DFT results

## MoSi3C4 [P3m1]
MACE-MPA-0 (machine-learned potential) results
remark: without LO-TO splitting
ω_max(Γ): 799 1/cm

## Pb2ZrNbO6 [P4mm]
MACE-MPA-0 (machine-learned potential) results
remark: without LO-TO splitting
ω_max(Γ): 635 1/cm

## rock-salt ScN
GGA-PBE results
remark: without LO-TO splitting
ω_max(Γ): 290 1/cm
expt.: ScN (Fm-3m): highest zone-centre phonon = 340.7 cm⁻¹ (film, spectroscopic ellipsometry)

## zinc-blende Si0.5Ge0.5
GGA-PBE results
remark: without LO-TO splitting
ω_max(Γ): 397 1/cm
expt.: Si0.5Ge0.5 (diamond-type random alloy, Fd-3m): highest zone-centre phonon = 490 cm⁻¹ (film, 300 K, Raman scattering)

## WS2 [P63/mmc], at 1 GPa
PBE+D3(BJ) results
remark: without LO-TO splitting
ω_max(Γ): 441 1/cm
expt.: WS2 (P63/mmc) at ambient pressure: highest zone-centre phonon = 438.3 cm⁻¹ (powder, 300 K, infrared reflectance)

## SiP2O7 [P6_3/m], +1.5% (0001) biaxial strain
GGA-PBEsol results
remark: without LO-TO splitting
ω_max(Γ): 1256 1/cm
expt.: unstrained SiP2O7 (cubic, Pa-3): highest zone-centre phonon = 1234 cm⁻¹ (polycrystal, Ag mode, Raman spectroscopy)

## 1T-HfSe2 [P-3m1]
rev-vdW-DF2 results
remark: without LO-TO splitting
ω_max(Γ): 215 1/cm

## L12 HfIr3
GGA-PBEsol results
remark: without LO-TO splitting
ω_max(Γ): 179 1/cm

## tetragonal perovskite BaTiO3
PBE+U results
remark: doubtful; without LO-TO splitting
ω_max(Γ): 465 1/cm
expt.: highest zone-centre phonon = 515 cm⁻¹ (single crystal, Raman)

## α-SnO [P4/nmm]
optB86b-vdW results
remark: without LO-TO splitting
ω_max(Γ): 449 1/cm

## ordered Mg0.5Zn0.5O [R-3m], -2.4% [1-100] uniaxial strain, lateral dimensions fixed
GGA-PBEsol results
remark: without LO-TO splitting
ω_max(Γ): 553 1/cm

## ScGaAl2O6 [R3]
SevenNet-0 (machine-learned potential) results
remark: without LO-TO splitting
ω_max(Γ): 671 1/cm

## MoSe2, 2D sheet, -1.2% in-plane uniaxial strain perpendicular to the shortest lattice vector
Stillinger-Weber (force field) results
remark: without LO-TO splitting
ω_max(Γ): 403 1/cm

## Sc2InGaO6 [P-3m1]
GGA-PBE results
remark: without LO-TO splitting
ω_max(Γ): 626 1/cm

## ordered Ge0.75Sn0.25 [P3m1]
GFN1-xTB (tight binding) results
remark: without LO-TO splitting
ω_max(Γ): 248 1/cm

## monoclinic NiP2 [C2/c], +0.8% biaxial strain in the (100) plane
GGA-PBEsol results
remark: without LO-TO splitting
ω_max(Γ): 447 1/cm